DFT results

| crystal | symmetry | case | functional | formation energy from the elements [eV per atom] | measured |
|---|---|---|---|---|---|
| Hf$_{4}$BN$_{3}$ | Pm-3m | - | DFT-r2SCAN | -1.69 | - |
| RaSr$_{2}$MgSi$_{2}$O$_{8}$ | P-3m1 | - | DFT-r2SCAN | -3.24 | - |
| CuAl$_{2}$O$_{4}$ | I4$_{1}$/amd | - | r2SCAN+U | -2.62 | CuAl2O4 (Fd-3m): formation enthalpy -2.701 eV/atom (powder, DSC of the reaction with CO) |
| IrSbS | Pca21 | - | DFT-r2SCAN | -0.58 | - |
| Cu$_{2}$Ga$_{2}$Te$_{3}$S | C2 | - | DFT-r2SCAN | -0.41 | - |
| monoclinic wolframite ScNbO$_{4}$ | - | - | DFT-r2SCAN | -3.36 | - |
| Ba$_{2}$HfO$_{4}$ | I4/mmm | - | DFT-r2SCAN | -3.42 | - |
| IrAl$_{2}$Si$_{2}$ | C2/m | - | DFT-r2SCAN | -0.41 | - |
| Nb$_{2}$Co$_{3}$Si Laves phase | - | - | DFT-r2SCAN | -0.35 | - |
| SrNi$_{2}$Ge$_{2}$ | I4/mmm | nonmagnetic calculation | DFT-r2SCAN | -0.52 | - |
| SrMoO$_{4}$ | C2/m | - | DFT-HSE06 | -2.52 | SrMoO4 (I41/a): formation enthalpy -1548 kJ/mol (powder, 298.15 K, solution calorimetry) |
| β-Ta | P42/mnm | - | DFT-r2SCAN | -0.01 | - |
| CsNa$_{2}$P | Pmmn | - | r2SCAN+rVV10 | -0.43 | - |
| AcAlO$_{3}$ | Pm-3m | - | DFT-r2SCAN | -3.61 | - |
| Ta$_{3}$GeC$_{2}$ | P6$_{3}$/mmc | - | DFT-r2SCAN | -0.55 | - |
| NbAs$_{3}$O$_{8}$ | Pc | - | DFT-r2SCAN | -1.67 | - |